Calculated properties

PET-OMat-S (machine-learned potential) run on hexagonal diamond Si in P63/mmc, -2.4% biaxial strain in the (11-20) plane finished: volume = 19.7 Å3/atom [experiment: unstrained Si (Fd-3m): volume = 20.02 Å³/atom (298 K, diffraction)]
SevenNet-l3i5 (machine-learned potential) run on orthorhombic AgInTe2 in Pna21 finished: volume = 35.1 Å3/atom [experiment: AgInTe2 (I-42d): volume = 33.02 Å³/atom (diffraction)]
PET-OMAD-S (machine-learned potential) run on GaAlBAs3 in Cm finished: volume = 19.4 Å3/atom
HSE run on hexagonal TiNiAl in P63/mmc finished: volume = 13.6 Å3/atom
rev-vdW-DF2 run on orthorhombic NdS3 in Cmcm, at 0.5 GPa finished: volume = 20.2 Å3/atom
PET-MAD-S 1.6 (machine-learned potential) run on monoclinic Na6CdSn2 in C2/m, -2% biaxial strain in the (100) plane finished: volume = 28.0 Å3/atom
SevenNet-0 (machine-learned potential) run on tetragonal Ge2Cd2STe3 in P4/mmm finished: volume = 26.5 Å3/atom
MACE-MPA-0 (machine-learned potential) run on MnFe2Co4Pt2 in P3m1 finished: volume = 12.8 Å3/atom
LDA run on hexagonal Fe3Ge finished: volume = 11.0 Å3/atom [experiment: volume = 12.21 Å³/atom (diffraction)]
GGA-PBEsol run on CdAl4Sb4Se in R3m finished: volume = 29.1 Å3/atom
PET-OMat-S (machine-learned potential) run on tetragonal Cu3NS4 in I-42m finished: volume = 15.9 Å3/atom
r²SCAN run on tetragonal Hf4MnGa in P4/mcc finished: volume = 19.3 Å3/atom